Computed values

KTlLi3I5 (space group Cm); MACE-MPA-0 (machine-learned potential); volume per atom 36.0 Å³/atom
ScTiP2 (space group R-3m), at 10 GPa; MACE-MPA-0 (machine-learned potential); lowest optical phonon frequency at Γ (imaginary shown as negative) 207.1 1/cm
Zr4CN3 (space group I4/mmm); PBEsol; volume per atom 12.0 Å³/atom
K4SiCN4 (space group C2/m); r2SCAN; lowest optical phonon frequency at Γ (imaginary shown as negative) 73.85 1/cm; mean high-frequency relative permittivity 2.871; mean long-wavelength refractive index 1.694
Ti3MnFe2 (space group P4/mmm), at 8 GPa; HSEsol; net spin moment 0.09 Bohr magnetons per atom
Nb3V2Cr (space group Cmmm), +3.6% biaxial strain in the (001) plane; r2SCAN; volume per atom 15.9 Å³/atom
HfCo2Ga (space group Fm-3m); HSE06 (remark: doubtful; without LO-TO splitting); maximum zone-center phonon frequency (no LO-TO splitting) 210 1/cm
Al4SnO8 (space group C2/m); PBEsol; directionally averaged hole effective mass (harmonic mean) 3.646 mₑ; modulus of rigidity (Hill average) 87.31 GPa; Hill-averaged Young's modulus 223.2 GPa; Poisson's ratio (Voigt–Reuss–Hill average) 0.278; longitudinal wave velocity of the polycrystalline aggregate 8.162 km/s
YRhH6 (space group R-3m); rSCAN; directionally averaged hole effective mass (harmonic mean) 0.263 mₑ
PdAg2F6 (space group P-31m); r2SCAN; volume per atom 14.2 Å³/atom
IrNiCu (space group I4mm), at 7.5 GPa; r2SCAN; volume per atom 11.8 Å³/atom
Sc2InO (space group R-3m); HSE06; volume per atom 16.7 Å³/atom
CaTl2Br4 (space group C2/m); TASK; conduction-band effective mass 0.72 mₑ
Fe3Al2Pb (space group P-6m2); HSE06 (remark: without LO-TO splitting); maximum zone-center phonon frequency (no LO-TO splitting) 345 1/cm
SrAuP (space group Cmcm); HSE06; calculated band gap Eg 0.00 eV
LuTaO4 (space group P2/c); HSE03 (remark: without LO-TO splitting); maximum zone-center phonon frequency (no LO-TO splitting) 830 1/cm
ordered Sc0.5In0.5N (space group P4/nmm); r2SCAN; volume per atom 12.1 Å³/atom
SrNi2B2N (space group I4/mmm), on the lattice of SrRh2B2N; MS2; density of electronic states g(E) within roughly 0.2 eV on either side of the Fermi level 0.563 states/eV per atom
Nb2V3Zn (space group Amm2); PET-OMAD-S (machine-learned potential); E_form 0.05 eV atom⁻¹
SrCaCu2As2 (space group P-3m1); PET-OMat-S (machine-learned potential); volume per atom 21.4 Å³/atom
Pb4MgS5 (space group R-3m); r2SCAN; E_form -0.85 eV atom⁻¹
YbLu3Co8 (space group P-4m2); MACE-MPA-0 (machine-learned potential); volume per atom 14.9 Å³/atom
alpha-PbO2-type GeO2 (space group Pbcn), +1.5% biaxial strain in the (001) plane; PBEsol; volume per atom 9.4 Å³/atom [measured: unstrained GeO2 (P42/mnm): volume 9.21 Å³/atom (diffraction)]
YAsTe (space group P4/nmm), at 3 GPa; PET-OMat-S (machine-learned potential); lowest optical phonon frequency at Γ (imaginary shown as negative) -39.24 1/cm